[r²SCAN+rVV10] C12H8N2O4Zn (Fdd2): average volume per atom = 10 Å³ per atom
[DFT (r2SCAN)] LiNdSn2 (Cmcm): average volume per atom = 24 Å³ per atom
[DFT (r2SCAN)] RbPt(SO4)2 (P-1): average volume per atom = 15 Å³ per atom
[DFT (r2SCAN)] Sc2PtSi (Amm2): average volume per atom = 19 Å³ per atom
[DFT (r2SCAN)] ordered LaNiGe0.5Si0.5 (P4mm): average volume per atom = 21 Å³ per atom
[DFT (r2SCAN)] SrMgIr (Pnma): average volume per atom = 23 Å³ per atom
[DFT (r2SCAN)] Ba2Mg12Ga7 (P-3): average volume per atom = 23 Å³ per atom
[r²SCAN+rVV10] Rb3AgHg2Cl8 (P-3m1): average volume per atom = 31 Å³ per atom
[r²SCAN+rVV10] C14H13NO4S (P2_1): average volume per atom = 9 Å³ per atom
[DFT (r2SCAN)] Y2ZrAs3 (I4/mmm): average volume per atom = 23 Å³ per atom
[DFT (r2SCAN)] BaSr (Fd-3m): average volume per atom = 60 Å³ per atom
[r²SCAN+rVV10] C16H10F2N2 (P2_1/c): average volume per atom = 9 Å³ per atom
[r²SCAN+rVV10] PtBr2Cl2 (Cmmm): average volume per atom = 24 Å³ per atom
[DFT (r2SCAN)] Fe8Co2Ni (C2/m): average volume per atom = 12 Å³ per atom
[DFT (r2SCAN)] La3InSn6 (Cmmm): average volume per atom = 29 Å³ per atom
[r²SCAN+rVV10] Tl3U3HfS8 (R-3m): average volume per atom = 27 Å³ per atom
[DFT (r2SCAN)] MgIr2Ga2 (P4/mbm): average volume per atom = 15 Å³ per atom
[DFT (r2SCAN)] HoZn2 (Imma): average volume per atom = 19 Å³ per atom [experiment: volume 19.97 Å³/atom (diffraction)]
[DFT (r2SCAN)] La2AsN (P4/nmm): average volume per atom = 25 Å³ per atom
[r²SCAN+rVV10] In2ZrSe3 (P21/m): average volume per atom = 27 Å³ per atom
[DFT (r2SCAN)] Ti4AuAsN2 (P-6m2): average volume per atom = 13 Å³ per atom
[r²SCAN+rVV10] selenium disulphide (C2): average volume per atom = 27 Å³ per atom
[r²SCAN+rVV10] C32H28Cl2CuN4O2 (P-1): average volume per atom = 10 Å³ per atom
[DFT (r2SCAN)] LiCa2NSe (P4/mmm): average volume per atom = 18 Å³ per atom
[r²SCAN+rVV10] CaDyCuTe3 (P21/m): average volume per atom = 29 Å³ per atom
[DFT (r2SCAN)] Ag2SeCl (P2_1/c): average volume per atom = 22 Å³ per atom
[DFT (r2SCAN)] WAl6 (Cmcm): average volume per atom = 17 Å³ per atom
[r²SCAN+rVV10] BaPb2Se3 (Immm): average volume per atom = 31 Å³ per atom
[r²SCAN+rVV10] HgU2I6 (P-31m): average volume per atom = 48 Å³ per atom
[DFT (r2SCAN)] La2Mg7 (R-3m): average volume per atom = 27 Å³ per atom
[r²SCAN+U] CeUVO6 (P-31c): average volume per atom = 14 Å³ per atom
[DFT (r2SCAN)] MgCr2HfS6 (R3): average volume per atom = 19 Å³ per atom